Calculated properties

When tetragonal Ag2ZnIn (1 0 0) in I4/mmm (film thickness 8.3 Å) is calculated with r2SCAN+SOC, the density of states within about 0.2 eV of the Fermi energy is 0.351 states/eV per atom. When CaMg5ZnCu in Imm2 is calculated with r²SCAN, the volumetric mass density is 2.726 g/cm^3, the ⟨d_NN⟩ is 2.767 Å, the a-axis lattice constant is 4.108 Å, the unit-cell parameter b is 8.302 Å, the lattice parameter c is 10.38 Å and the Cu–neighbour distance averaged over the 7 closest atoms is 2.728 Å. We ran LDA on rhombohedral Co3PtPd (11-20) in R3m (film thickness 6.6 Å) and found that its computed energy band gap is 0.00 eV. We ran LDA on monoclinic BaSeS in Cc and found that its formation energy per atom is -1.48 eV atom⁻¹. When a film, in (11-20) orientation, of PtPdNi2 (around 8 angstroms thick, outermost palladium swapped out for cobalt) is calculated with GGA-PBEsol, the E_vac − E_F is 4.79 eV. When cubic WRh3 (1 1 1) in Pm-3m (film thickness 11.0 Å) is calculated with HSE (remark: doubtful: it includes the strain energy of another functional's geometry), the surface energy per unit area is 2.43 J/m^2. When cubic ZnO2 (1 1 0) in Pa-3 (film thickness 6.9 Å) is calculated with GGA-PBEsol, the IP is 5.63 eV. We ran GGA-PBEsol on tetragonal Zr2Pt2GaBi (1 1 0) in I-42d (film thickness 11.2 Å) and found that its E_vac − E_F is 3.99 eV. We ran r²SCAN on orthorhombic CaRhZn (0 1 0) in Pnma (film thickness 4.4 Å) and found that its E_vac − E_F is 3.18 eV. When monoclinic ZnCd2Hg2Se2Te3 in Cm is calculated with r²SCAN, the directionally averaged hole effective mass (harmonic mean) is 0.107 m_0 and the mixing energy relative to Cd3Hg2Se2Te3 and Zn3Hg2Se2Te3 in the Cm structure is 3.240 meV/atom. When hexagonal BaPdP (11-20) in P-6m2 (film thickness 10.4 Å) is calculated with GGA-PBEsol, the surface energy per unit area is 0.94 J/m^2. When AlB2-type UB2 is calculated with OFR2, the computed energy band gap is 0.00 eV. Experimentally, it has a band gap of 0 eV (a metal, no gap). When orthorhombic TiRu3P2 in Pmc2_1 is calculated with r²SCAN, the a-axis lattice constant is 3.750 Å, the unit-cell parameter b is 6.813 Å and the lattice parameter c is 6.288 Å. When a Va_S[0] center (site 2 of 4) in monoclinic ordered Cd0.75Zn0.25S in Cc (32-atom supercell, referenced to the pure elements) is calculated with HSE (remark: doubtful: it includes the strain energy of another functional's geometry), the defect formation enthalpy ΔH_f is 2.89 eV. We ran GGA-PBEsol on Bi substituting for Ge in Mo3Ge2Si4 in I4/mmm (10% Bi) and found that its density of states within about 0.4 eV of the Fermi energy is 0.186 states/eV per atom. When orthorhombic ScZr2P (0 1 0) in Cmcm (film thickness 10.4 Å) is calculated with MS-PBEl, the E_vac − E_F is 3.68 eV. When the (010) surface of Y6C2N in C2/m (5.3 Å film) is calculated with HSE, the computed energy band gap is 0.00 eV. We ran SG4 on a neutral F vacancy (next to 2 Pt) in Pt2PdF9 in P321 (36-atom cell, from the pure elements) (remark: doubtful: it includes the strain energy of another functional's geometry) and found that its defect formation enthalpy ΔH_f is 2.62 eV. We ran GGA-PBEsol on tetragonal MgIn2SiO6 in I4/m (remark: doubtful) and found that its directionally averaged hole effective mass (harmonic mean) is 2.384 m_0. We ran HSE03 on the (110) surface of Ti3Ru in P4/mmm (8.6 Å film) and found that its E_vac − E_F is 4.11 eV. We ran PBEsol0 on rhombohedral GeBi2Te4 in R-3m and found that its computed max. energy gap near E_F is 1.518 eV and its computed gap between the highest occupied and lowest unoccupied levels is 1.518 eV. In experiments on GeBi2Te4 (R-3m), the band gap is 0.18 eV. We ran r2SCAN+SOC on rhombohedral Sc4IrCu2Al in R-3m and found that its density of states within about 0.2 eV of the Fermi energy is 0.553 states/eV per atom. When a C_N center (site 3 of 5) in monoclinic Ga5AlN5As in Cm (site fraction 1/15) is calculated with r2SCAN+D4 (remark: doubtful), the substitutional energy is 1.63 eV. We ran HSE on Ta6W5Co in Immm and found that its computed energy band gap is 0.00 eV.